Crystal & Symmetry & System & Method & Remark & Maximum zone-center phonon frequency (no LO-TO splitting) [cm^-1] & measured \\
\hline
Tl3PS3 & No. 160 & - & PBEsol & without LO-TO splitting & 430 & - \\
AlAuZr & No. 187 & - & MACE-MPA-0 (machine-learned potential) & without LO-TO splitting & 299 & - \\
Pb3ZnO4 & No. 25 & - & rVV10 & without LO-TO splitting & 466 & - \\
zircon-type ScPO4 & No. 141 & - & PBEsol & without LO-TO splitting & 1061 & - \\
Al2InTe3 & No. 12 & - & HSE06+D3(BJ) & without LO-TO splitting & 433 & - \\
NbInO4 & No. 30 & (001) in-plane biaxial strain of +2.4%, no out-of-plane cell relaxation & r2SCAN+D3(BJ) & without LO-TO splitting & 808 & unstrained NbInO4 (P2/c): highest zone-centre phonon 817 cm⁻¹ (powder, Raman spectroscopy) \\
VRuPtAu & Pmmm & -1.5% biaxial strain in the (100) plane & MACE-MPA-0 (machine-learned potential) & without LO-TO splitting & 214 & - \\
Ca2MoO5 & C2 & - & PBEsol & without LO-TO splitting & 800 & - \\
LaH2Br & R-3m & at 4.5 GPa & r2SCAN+D3(BJ) & without LO-TO splitting & 1179 & - \\
Rb4HFBr2 & No. 10 & - & PBEsol & without LO-TO splitting & 542 & - \\
MnCoZn4 & P4/mmm & - & r²SCAN & doubtful; without LO-TO splitting & 229 & - \\
Cd2KRbP2 & No. 164 & - & r²SCAN & without LO-TO splitting & 272 & - \\